First-principles data

We ran DFT (LDA) on rhombohedral AlK3F6 (No. 148) and found that its relative energy vs. the Fm-3m polymorph is -21.52 meV per atom.
We ran rVV10 on monoclinic C2H9N4O4P (No. 9) and found that its lattice parameter a is 6.641 Å, its b is 6.699 Å, its unit-cell edge length c is 16.38 Å, its density is 1.688 g cm⁻³, its average distance from each atom to its closest neighbor is 1.153 Å and its conventional-cell β is 96.37 °. In experiments on it, a = 6.698, b = 6.834, c = 16.344 Å (single crystal, 293 K, single-crystal X-ray diffraction, on the paper's own axes).
We ran hybrid DFT (HSE06) on hexagonal Ga2Ni4YLa (No. 187) (+1.2% biaxial strain parallel to (0001)) and found that its mean atomic volume is 17.4 Å3/atom.
We ran optB88-vdW on monoclinic C2H7ClN4O5 (No. 14) and found that its calculated lowest direct band-gap energy E_dir is 5.028 eV.